First-principles data

formula  space group  system  functional  result  experiment
LiF₂H  R3̄m, #166  +2% biaxial strain in (0001), no Poisson relaxation  DFT (PBE)  calculated smallest direct gap 8.108 eV  -
wurtzite BeTe  -  biaxially strained by -0.75% in the (0001) plane  DFT (PBEsol)  lowest optical phonon at the zone centre (negative if imaginary) 65.71 cm⁻¹; mean electronic relative permittivity 7.523  unstrained BeTe (F-43m): electronic permittivity = 6.9
Sb₂Te₃  -  atomically thin sheet  DFT (PBE)  electron affinity 4.19 eV  -
Ta₅C₃  P6₃/mcm, #193  -  DFT (PBEsol)  density of states within about 0.4 eV of the Fermi level 0.512 states/eV per atom  -